{"formula": "monoclinic ZrNb4N5", "sg": "C2/m, no. 12", "xc": "PET-OMat-S (machine-learned potential)", "remark": "without LO-TO splitting", "highest optical phonon frequency at Γ [cm⁻¹]": 588}
{"formula": "rhombohedral HgZn3S2Se2", "sg": "R3m, no. 160", "case": "+1% biaxial strain in the (0001) plane", "xc": "Stillinger-Weber (force field)", "mean atomic volume [Å³/atom]": 22.7}
{"formula": "cubic AlF3", "sg": "Pm-3m, no. 221", "xc": "PBE0", "computed energy band gap [eV]": 10.78, "experiment": "AlF3 (R-3c): band gap = 11.0 eV (approximate value)"}
{"formula": "C7H7NO2S4", "sg": "P21/c", "case": "at 2 GPa", "xc": "HSE06+D3", "mean atomic volume [Å³/atom]": 11.0, "experiment": "C7H7NO2S4 (P21/c) at ambient pressure: volume = 11.97 Å³/atom (100 K, diffraction)"}
{"formula": "tetragonal MgSc4Co5", "sg": "P4/mmm, no. 123", "xc": "optB88-vdW", "remark": "doubtful: it includes the strain energy of another functional's geometry", "ΔEf [eV atom⁻¹]": -0.34}
{"formula": "monoclinic Hf2CN", "sg": "C2/m, no. 12", "case": "at 4.5 GPa", "xc": "DFT (r2SCAN)", "refractive index at 589 nm": 0.934, "refractive index at 193 nm": 2.537}
{"formula": "Zr2Ti2C3", "sg": "C2/m", "xc": "SOGGA11", "remark": "doubtful: it includes the strain energy of another functional's geometry", "ΔEf [eV atom⁻¹]": -1.08}
{"formula": "tetragonal CeYAu4In2", "sg": "P4/mmm, no. 123", "xc": "DFT (r2SCAN)", "spin polarization P close to the Fermi level [%]": 23.92}
{"formula": "tetragonal BaSb4O6", "sg": "P4/mmm, no. 123", "xc": "DFT (r2SCAN)", "refractive index at 193 nm": 1.867, "extinction coefficient κ (λ = 193 nm)": 1.677}
{"formula": "monoclinic MoOBr2", "sg": "C2/m, no. 12", "xc": "SG4", "computed energy band gap [eV]": 0.00}
{"formula": "Mn3In2Si", "sg": "Cmmm", "xc": "DFT (LDA)", "computed energy band gap [eV]": 0.00}
{"formula": "tetragonal Na4NpO5", "sg": "I4/m, no. 87", "xc": "SevenNet-0 (machine-learned potential)", "VRH shear modulus G [GPa]": 29.88, "Hill Young's modulus EH [GPa]": 73.87, "elastic stiffness constant C11 [GPa]": 59.29, "elastic stiffness constant C12 [GPa]": 30.47, "elastic stiffness constant C13 [GPa]": 34.25, "elastic stiffness constant C33 [GPa]": 129.4}
{"formula": "rhombohedral Ca3SiN3", "sg": "R-3, no. 148", "xc": "DFT (r2SCAN)", "mh* (harmonic average over directions) [m₀]": 1.003}
{"formula": "tetragonal CsKH2I4", "sg": "I422, no. 97", "xc": "PET-MAD-S 1.6 (machine-learned potential)", "mean atomic volume [Å³/atom]": 38.9}
{"formula": "HfSn3O8", "sg": "P1", "case": "on the lattice of HfZr3O8", "xc": "GLLB-SC", "computed energy band gap [eV]": 4.60}
{"formula": "tetragonal SrTiO3", "sg": "P4mm, no. 99", "xc": "rev-vdW-DF2", "computed smallest direct gap [eV]": 2.217, "experiment": "SrTiO3 (Pm-3m): smallest direct gap = 3.85 eV (spectroscopic ellipsometry at room temperature)"}